Formula  Space group  System  expt.  Method  Remark  Result
wurtzite CdSe  P6_3mc, no. 186  P substituting for Se, on 1 of 18 sublattice sites  -  GGA-PBEsol  -  unit cell dimension a 4.293 Å; lattice constant c 7.024 Å; mean distance between the dopant and its 4 nearest neighbours 2.484 Å; volume change per atom -0.807 %
ordered CdS0.5Se0.5  Pm, no. 6  As substituting for Se (site 2 of 4), on 1 of 8 sublattice sites  -  GGA-PBE  -  energy of substitution 2.03 eV
PtHfS2Se2  Pm, no. 6  -  -  rev-vdW-DF2  -  calculated bandgap energy 0.50 eV
β-Si3N4  -  (0001) face, 4.4 Å thick film  -  GGA-PBE  -  avg. NN distance r_NN 1.681 Å; film thickness t from the outermost nuclear positions 3.625 Å; closest atom–atom distance 1.623 Å
ordered Hf0.5Ti0.5O2  C2/m, no. 12  (1 0 0) face, 12.1 Å thick film  -  GGA-PBEsol  -  surface formation energy 0.90 J/m^2
AlNb4C3  P6_3/mmc, no. 194  -  -  GGA-PBEsol  -  mean density of states in a window of roughly ±0.4 eV centred on E_F 0.293 states/eV per atom
ordered Hf0.25Zr0.5Ti0.25O2  I-42m, no. 121  neutral Zr vacancy, supercell size: 24 atoms  -  GGA-PBEsol  doubtful: the cell isn't fully relaxed  total magnetic moment per cell 0.336 Bohr magnetons; maximum spin magnetic moment on a single atom 0.072 Bohr magnetons
Al3N2As  P3m1, no. 156  (11-20) face, 9.8 Å thick film  -  GGA-PBEsol  -  avg. NN distance r_NN 1.968 Å; film thickness t from the outermost nuclear positions 10.16 Å; closest atom–atom distance 1.807 Å
TaN  -  (10-10) film, about 8 Å thick, with Nb for the outermost Ta  -  GGA-PBE  -  avg. NN distance r_NN 2.092 Å; thickness d from the bottommost to the topmost atom 5.651 Å; shortest interatomic distance between a substituted site and the remainder of the film 2.076 Å
GaAs  P-3m1  Zn substituting for Ga, 1 in 18  -  GGA-PBE  -  energy of substitution 0.25 eV
CdSb  Pbca, no. 61  (0 1 0) face, 12.4 Å thick film  -  HSE06  -  ionization potential 4.77 eV
chalcopyrite GaAgS2  -  -  volume 21.30 Å³/atom (diffraction)  GGA-PBEsol  -  atomic volume 20.9 A^3/atom
Pt2SnS6  C2/m, no. 12  sheet, layer number N = 1  -  r²SCAN+rVV10  doubtful: it includes the strain energy of another functional's geometry  ΔE_f -0.48 eV per atom
ordered GaP0.75As0.25  Cm, no. 8  -  GaP0.75As0.25 (alloy, F-43m): band gap 2.12 eV (300 K, indirect, single-crystal epitaxial film, optical measurement)  r²SCAN  -  calculated bandgap energy 1.77 eV
ordered Hf0.75Zr0.25Se0.75S0.25Te  Cm, no. 8  -  -  PBE+D3(BJ)  -  atomic volume 26.4 A^3/atom
Sc4YN5  I4/m, no. 87  (0 0 1) face, 4.6 Å thick film  -  LDA  doubtful: it includes the strain energy of another functional's geometry  surface formation energy 1.39 J/m^2